Calculated properties

| Crystal | Symmetry | Theory | Remark | Calculated band gap [eV] | observed |
|---|---|---|---|---|---|
| hexagonal Li2O2 | - | an optimally tuned hybrid | - | 6.90 | optical gap 3.0 eV (powder, 295 K, UV/Vis diffuse reflectance) |
| TiBe16Si15As32 | I-4 | HSEsol | - | 1.52 | - |
| BaBi3 | C2/m | HSE | - | 0.00 | - |
| orthorhombic polyethylene (CH2) | - | DD-r2SCANH | - | 9.98 | - |
| KAgSrNb6Cl18 | R3 | HSE | - | 1.37 | - |
| CsB5O8 | Pnma | HSE | - | 7.61 | - |
| bixbyite In2O3 | - | DD-RSH-CAM with spin-orbit coupling | - | 3.68 | band gap 2.6 eV |
| Ca3In2O6 | Pmc21 | HSE06 with spin-orbit coupling | - | 3.81 | - |
| Ca3BN3 | P4/mmm | HSE | - | 1.33 | - |
| Tm5InGa2 | I4/mcm | r²SCAN | 4f levels left out | 0.00 | - |
| CsCl-type HoCd | - | r²SCAN | 4f levels left out | 0.00 | - |
| Ca26Hg(O2)27 | I4/mmm | HSE | - | 3.01 | - |